DFT results

## Co$_2$FeSb (Fm$\bar{3}$m)
r2SCAN results
mean atomic volume: 13 Å³ per atom

## Rb3AgO2 (Ibam)
r2SCAN results
mean atomic volume: 24 Å³ per atom
experiment: Rb3AgO2 (P212121): volume = 24.55 Å³/atom (diffraction)

## Ti$_8$Sb (P6$_3$/mmc)
r2SCAN results
mean atomic volume: 18 Å³ per atom

## α-cristobalite-type beryllium fluoride
r2SCAN results
mean atomic volume: 12 Å³ per atom
experiment: BeF2 (P6222): volume = 12.43 Å³/atom (diffraction)